sylvanite AuAgTe4 by HSEsol => V/N 27.8 Å³/atom; vs expt.: volume = 27.76 Å³/atom (diffraction)
SnBa2CsS4Cl (P21/c) by HSEsol => V/N 30.2 Å³/atom; vs expt.: volume = 30.44 Å³/atom (153 K, diffraction)